Computed values

| Compound | Space group | Case | Functional | Remark | Result | experiment |
|---|---|---|---|---|---|---|
| monoclinic ordered Sn₀.₅Si₀.₅O₂ | P2 | +2.4% biaxial strain in the (010) plane | MACE-MPA-0 (machine-learned potential) | - | energy difference ΔE with respect to the unstrained lattice 3.910 meV atom⁻¹; ⟨σ∥⟩ (tension positive) 1.628 GPa | - |
| NdLaTe6 | - | sheet | HSE | - | computed bandgap 0.00 eV | - |
| spinel MgAl₂S₄ | - | - | PBE0@PBE | - | computed minimum direct energy gap 4.204 eV | MgAl2S4 (Pnma): band gap = 4.14 eV (single crystal, 300 K, optical energy gap) |
| orthorhombic Co₂PtNi | Pmmm | - | GGA-PBE | - | net magnetization 1.16 Bohr magnetons per atom | - |
| wurtzite GaN | P6₃mc | - | GFN1-xTB (tight binding) | without LO-TO splitting | highest phonon wavenumber at q = 0 (without LO–TO splitting) 461 cm⁻¹ | highest zone-centre phonon = 692 cm⁻¹ (300 K, inelastic x-ray scattering) |
| orthorhombic HfTa₂Si₆ | C222 | +0.8% biaxial strain in the (010) plane | WC | - | N(E) within ~0.2 eV of EF 0.221 states/eV per atom | - |
| anatase TiO₂ | - | -2% uniaxial strain along [110] | GW (G₀W₀@PBEsol) | - | computed bandgap 3.77 eV | unstrained TiO2 (anatase, I41/amd): band gap = 3.21 eV (indirect) |
| Cs2Ge2Cl3Br3 | P-4m2 | at 2 GPa | HSE | - | computed minimum direct energy gap 0.990 eV | - |
| monoclinic Cu₇Zn | P2/m | +0.8% biaxial strain in the (001) plane | PW91 | - | computed bandgap 0.00 eV | - |
| cubic Ti₃InN₄ | Pm3̄m | - | GGA-PBE | - | bulk modulus 237 GPa | - |
| orthorhombic RuPdZn₂ | Pmm2 | +1% biaxial strain in the (010) plane, other dimensions held | GGA-PBEsol | - | N(E) within ~0.2 eV of EF 0.727 states/eV per atom; ⟨vF⟩ 3.572 10⁵ m/s | - |
| trigonal ordered ZnS₀.₅Te₀.₅ | P3m1 | at 1.5 GPa | PET-MAD-S 1.6 (machine-learned potential) | without LO-TO splitting | highest phonon wavenumber at q = 0 (without LO–TO splitting) 302 cm⁻¹ | - |
| Cs2Ca2Cl5Br | Cmmm | - | GGA-PBEsol | without LO-TO splitting | highest phonon wavenumber at q = 0 (without LO–TO splitting) 267 cm⁻¹ | - |
| monoclinic ordered SnS₁.₅Se₀.₅ | Cm | Cm order with 33% unlike pairs | PET-OMat-S (machine-learned potential) | doubtful: it includes the strain energy of another functional's geometry | total energy with respect to the Cm configuration with 38% unlike-atom pairs -1.252 meV atom⁻¹ | - |
| hexagonal ZrSiC₂ | P6̄m2 | - | rev-vdW-DF2 | - | ΔEf 0.77 eV atom⁻¹ | - |
| Sr2NdMn3O9 | C2/c | - | PBE+U | - | lattice constant a 9.587 angstrom; lattice parameter b 5.517 angstrom; c 13.31 angstrom; lattice angle β of the conventional cell 90.20 ° | - |
| rhombohedral Sb₃As | R3̄m | -1.5% biaxial strain in the (0001) plane | PET-OMAD-S (machine-learned potential) | - | volume per atom 27.4 A^3/atom | - |
| monoclinic CoNiSi₂ | P2₁ | -3% uniaxial strain along [100] | PET-OMAD-S (machine-learned potential) | - | volume per atom 10.7 A^3/atom | - |
| Pt3Fe | Cmmm | - | GGA-PBEsol | - | lattice constant a 5.432 angstrom; lattice parameter b 7.706 angstrom; c 2.742 angstrom; theoretical density 18.55 g/cc; ⟨dNN⟩ 2.716 angstrom; d_min(Fe–first shell) 2.716 angstrom | Pt3Fe (isoferroplatinum, Pm-3m): density = 18.41 g/cm³ (calculated from X-ray cell) |
| orthorhombic Li₅PS₄Cl₂ | Amm2 | -1% biaxial strain in the (001) plane | r²SCAN | - | computed minimum direct energy gap 3.230 eV | - |
| Y3Sc2AlN6 | P3m1 | -3% biaxial strain in the (0001) plane, other dimensions held | MACE-MPA-0 (machine-learned potential) | - | energy difference ΔE with respect to the unstrained lattice 34.29 meV atom⁻¹; ⟨σ∥⟩ (tension positive) -15.28 GPa | - |
| orthorhombic PtAgCuAl | Pmmm | - | optB88-vdW | - | N(E) within ~0.2 eV of EF 0.369 states/eV per atom; ⟨vF⟩ 7.340 10⁵ m/s | - |
| tetragonal RuNi₃Si₈ | P4/mmm | - | LDA | - | ΔEf -0.45 eV atom⁻¹ | - |
| Os | P63/mmc | +1.5% biaxial strain in the (0001) plane | GGA-PBEsol | - | computed bandgap 0.00 eV | unstrained Os (P63/mmc): band gap = 0 eV (a metal, no gap) |